{"compound": "In2BiS", "space_group": "P4/mmm", "method": "RPA@r²SCAN", "energy of formation [eV/atom]": -0.23}
{"compound": "Ti2W2Cu3", "space_group": "P3m1", "method": "PET-MAD-S 1.6 (machine-learned potential)", "lowest optical phonon at the zone centre (negative if imaginary) [cm⁻¹]": 105.9}
{"compound": "Ti2Co2Al", "space_group": "Immm, No. 71", "method": "SevenNet-0 (machine-learned potential)", "energy of formation [eV/atom]": -0.53}
{"compound": "beta-Mn-type Mo3Al2C", "system": "+0.8% [111] uniaxial strain", "method": "DFT-PBEsol", "computed band gap [eV]": 0.00, "experimental value": "unstrained Mo3Al2C (P4132): band gap 0 eV (a metal, no gap)"}
{"compound": "C6H16CoN10O8", "space_group": "P-1", "system": "+2.4% biaxial strain in the (001) plane", "method": "HSE06+D3", "lattice constant a [Å]": 6.206, "lattice constant b [Å]": 6.610, "lattice constant c [Å]": 9.337, "density [g/cm³]": 1.902, "mean distance to the nearest neighbour [Å]": 1.148, "shortest distance from O to its first shell of neighbours [Å]": 0.973}
{"compound": "CdHg3STe3", "space_group": "Amm2, No. 38", "system": "-1% (001) biaxial strain", "method": "DFT-PBEsol", "energy relative to the unstrained cell [meV/atom]": 0.854, "mean in-plane stress, positive in tension [GPa]": -0.405}
{"compound": "Sc2FeZn4Ge2", "space_group": "I4/mmm, No. 139", "system": "spin polarization neglected", "method": "BLYP", "density of states within about 0.4 eV of the Fermi level [states/eV per atom]": 0.674}
{"compound": "Pb5CdSeTe5", "space_group": "P3m1", "system": "on the lattice of Pb5ZnSeTe5", "method": "DFT-r2SCAN", "hole mass (harmonic mean over directions) [m_e]": 0.369}
{"compound": "ZnTiGeO5", "space_group": "C2/c, No. 15", "method": "MACE-MPA-0 (machine-learned potential)", "shear modulus (Hill average) [GPa]": 57.25, "Young's modulus (Hill average) [GPa]": 150.4, "Poisson's ratio (Hill average)": 0.314, "longitudinal speed of sound in a polycrystal [km/s]": 6.930, "transverse speed of sound in a polycrystal [km/s]": 3.610, "elastic Debye temperature [K]": 517.4}
{"compound": "CuCr2IO6", "space_group": "R3, No. 146", "method": "DFT-r2SCAN", "remark": "doubtful", "hole mass (harmonic mean over directions) [m_e]": 5.194, "largest spin moment on one atom [μB]": 2.545}
{"compound": "C8H4N2", "space_group": "P21/c, No. 14", "method": "HSE06+D3", "shortest distance from H to its first shell of neighbours [Å]": 1.080, "longest distance from H to its first shell of neighbours [Å]": 1.082}
{"compound": "ZrTi2S3Se3", "space_group": "Cm, No. 8", "system": "in the Hf2ZrS3Se3 lattice", "method": "HSE06+D3(BJ)", "computed band gap [eV]": 0.91}
{"compound": "VWMo2Se8", "space_group": "Imm2, No. 44", "method": "r²SCAN+D3(BJ)", "density of states within about 0.4 eV of the Fermi level [states/eV per atom]": 0.271}
{"compound": "AgCuAu3Sn3", "space_group": "P3m1, No. 156", "system": "ε_biax = +3% in the (10-10) plane, all other strains zero", "method": "DFT-PBEsol", "density of states within about 0.2 eV of the Fermi level [states/eV per atom]": 0.389, "mean in-plane stress, positive in tension [GPa]": 5.241}
{"compound": "Co3Ni8", "space_group": "C2/m, No. 12", "method": "DFT-r2SCAN", "remark": "doubtful: it includes the strain energy of another functional's geometry", "energy of formation [eV/atom]": -0.01}
{"compound": "Hf4InC2As", "space_group": "P-6m2", "method": "DFT-PBEsol", "density of states within about 0.2 eV of the Fermi level [states/eV per atom]": 0.401}